PET-OMat-S (machine-learned potential) gives trigonal AuYTe2 [P3m1, no. 156] (remark: doubtful: it relaxed to a cell whose proportions differ from the given one's by over 8%) an average volume per atom of 35 Å^3/atom.
PBEsol predicts that tetragonal ordered Ti0.5Zr0.5O2 [P-4m2, no. 115] has an average volume per atom of 10 Å^3/atom.
PBE gives In5P3As2 [R3m] an average volume per atom of 28 Å^3/atom.
PBE predicts that rhombohedral Nb2BO [R-3m, no. 166] has an average volume per atom of 12 Å^3/atom.
PBE gives monoclinic AlGaNSb [Pc, no. 7] an average volume per atom of 19 Å^3/atom.
PBEsol predicts that monoclinic GeSi5C5Sn [Cm, no. 8] has an average volume per atom of 13 Å^3/atom.
PBEsol predicts that Mg2Zn2S3Se [P3m1] has an average volume per atom of 22 Å^3/atom.
CHGNet 0.3.0 (machine-learned potential) predicts that H2PbAlO2F3 [P-1] (+1.2% biaxial strain in the (001) plane) has an average volume per atom of 12 Å^3/atom. In the lab, unstrained H2PbAlO2F3 (P-1) shows a volume of 11.03 Å³/atom (diffraction).
r2SCAN predicts that orthorhombic HfP2S6 [Fdd2, no. 43] (-0.5% (001) biaxial strain) has an average volume per atom of 27 Å^3/atom.
PBE predicts that InGaAl2O6 [R3] (+0.8% uniaxial strain along [0001]) has an average volume per atom of 10 Å^3/atom.
SevenNet-l3i5 (machine-learned potential) predicts that tetragonal Co2Pt3Si10 [I4/mmm, no. 139] has an average volume per atom of 15 Å^3/atom.
PBE gives monoclinic Au2GeO2 [C2/c, no. 15] an average volume per atom of 17 Å^3/atom.
EAM (force field) predicts that cubic aluminium [Fm-3m, no. 225] (at 4 GPa) has an average volume per atom of 16 Å^3/atom. In the lab, Al (Fm-3m) at ambient pressure shows a volume of 16.41 Å³/atom (diffraction).
PBEsol gives Hg2SeTe [P3m1] an average volume per atom of 32 Å^3/atom.
SevenNet-l3i5 (machine-learned potential) predicts that Sr2IrO4 [I4/mmm] has an average volume per atom of 14 Å^3/atom. Experimentally, Sr2IrO4 (I41/acd) has a volume of 13.89 Å³/atom (diffraction).
r2SCAN+D3(BJ) predicts that trigonal WSeTe [P-3m1, no. 164] (-1% (0001) biaxial strain) has an average volume per atom of 23 Å^3/atom.